Simulation summary

* chalcopyrite MgP2Sn: HSE06 theoretical smallest direct gap 2.10 eV
* BiAuSe (Pca21): strained cells' stresses (r2SCAN+D4) longitudinal modulus used as AMSET input 50 GPa
* strontium peroxide (#139): r2SCAN mass density 4.75 g/cc, cohesive energy (E_coh) 4.58 eV atom⁻¹ [measured: density 4.78 g/cm³]
* Er2Te4O11 (C2/c): r2SCAN r2SCAN Boltzmann-transport lattice thermal conductivity κl along the best-conducting direction at 300 K 3.58 W/m-K
* Bi2O6Sr (#162): HSE06 theoretical smallest direct gap 2.95 eV, theoretical band gap with SOC 2.84 eV [measured: optical gap 1.93 eV (diffuse reflectance)]
* Co3RuSc4 (#123): r2SCAN modulus of elasticity in shear 66 GPa, Young's modulus of elasticity 163 GPa
* chalcopyrite cadmium germanium phosphide: HSEsol theoretical smallest direct gap 1.77 eV, mass density 4.69 g/cc [measured: band gap 1.72 eV (chalcopyrite, 298 K, direct), density 4.48 g/cm³ (chalcopyrite)]
* Cu3HgTe2 (#12): r2SCAN+rVV10 E_f -0.03 eV atom⁻¹
* AsGaY2 (#63), (1 1 1) face: r2SCAN vacuum work function 3.60 eV
* N4WZn3 (#31): r2SCAN volume 12.2 A^3/atom
* rubidium pentasulfide (#19): r2SCAN+rVV10 volume 27.8 A^3/atom [measured: volume 28.90 Å³/atom (diffraction)]
* In3N2Y7 (#65): PBEsol mass density 6.14 g/cc, E_compound − E_competing phases 38 meV atom⁻¹, DOS at the Fermi level 0.46 per eV per atom